Simulation summary

## LaHg3Al (I4mm)
r2SCAN results
heat of formation: -0.41 eV per atom

## RhAl (rhodium aluminide) (P4/mmm)
HSE06 results
remark: doubtful: it includes the strain energy of another functional's geometry
heat of formation: -1.36 eV per atom
observed: RhAl (Pm-3m): formation enthalpy = -212.7 kJ/mol (powder, direct synthesis calorimetry)

## Lu3ScIn4 (I4/mmm)
r2SCAN results
heat of formation: -0.51 eV per atom

## KYSSe (R3m)
MS1 results
heat of formation: -1.99 eV per atom

## TaW5Nb2 (I4/mmm)
r2SCAN+SOC results
heat of formation: -0.06 eV per atom

## HfNbSn (I4mm)
LDA results
heat of formation: -0.29 eV per atom

## Sn4S2SeTe (P4mm)
LAK results
heat of formation: -0.30 eV per atom

## Br4I3Cl (Imm2)
LDA results
heat of formation: -0.49 eV per atom

## Ca2Os2Si2C (C2/m)
SCAN+rVV10 results
heat of formation: -0.55 eV per atom

## cubic LaFeO3 (Pm-3m)
RPA@r2SCAN results
heat of formation: -2.60 eV per atom
observed: LaFeO3 (Pnma): formation enthalpy = -2.801 eV/atom (compiled experimental thermochemistry)

## Al2Ga2SnAs2Se (C2)
r2SCAN+D3(BJ) results
remark: doubtful: it includes the strain energy of another functional's geometry
heat of formation: -0.38 eV per atom

## SrPt4Ag (F-43m)
r2SCAN results
heat of formation: -0.54 eV per atom